{"compound": "TaRhCo", "space_group": "P63/mmc", "system": "-1.5% equibiaxial strain in (0001)", "method": "MACE-MPA-0 (machine-learned potential)", "lowest ω_opt(Γ) (< 0 if imaginary) [1/cm]": 89.95}
{"compound": "Ta2TiRh9", "space_group": "P-3m1", "method": "PBEsol", "mean atomic volume [A^3/atom]": 14.1}
{"compound": "6H-silicon carbide", "space_group": "P63mc", "system": "+2.4% (0001) biaxial strain, out-of-plane dimension fixed", "method": "r2SCAN", "mean nearest-neighbour (NN) spacing [Å]": 1.899, "smallest first-neighbour distance of carbon [Å]": 1.896, "longest C bond length in the first coordination shell [Å]": 1.923}
{"compound": "Pd5GaP", "space_group": "P4/mmm", "method": "r2SCAN", "formation energy per atom [eV atom⁻¹]": -0.59}
{"compound": "double perovskite Ba2YSbO6", "method": "PBEsol", "remark": "doubtful: two programs disagree under PBEsol", "lowest ω_opt(Γ) (< 0 if imaginary) [1/cm]": -64.90}
{"compound": "NaAu3HfTe4", "space_group": "P-43m", "method": "AM05+SOC", "remark": "doubtful: it includes the strain energy of another functional's geometry", "formation energy per atom [eV atom⁻¹]": -0.40}
{"compound": "MgTaRh2", "space_group": "P4/mmm", "method": "PBEsol+DMFT", "calculated Eg [eV]": 0.00}
{"compound": "Ti4Al3Ag", "space_group": "I4/mmm", "method": "LDA (VWN)", "density of electronic states g(E) within roughly 0.4 eV on either side of the Fermi level [states/eV per atom]": 0.979}
{"compound": "lanthanum sulfide chloride", "space_group": "Pnma", "method": "r2SCAN", "mean atomic volume [A^3/atom]": 24.1, "observed": "LaSCl (Pbcm): volume = 28.01 Å³/atom (diffraction)"}
{"compound": "InNiSn", "space_group": "F-43m", "method": "PET-OMat-S (machine-learned potential)", "lowest ω_opt(Γ) (< 0 if imaginary) [1/cm]": 133.2}
{"compound": "BaAu2O4", "space_group": "I41/a", "method": "HSE06", "calculated Eg [eV]": 3.17}
{"compound": "AlB2-type hafnium diboride", "space_group": "P6/mmm", "method": "MN12-SX", "calculated Eg [eV]": 0.00, "observed": "band gap = 0 eV (a metal, no gap)"}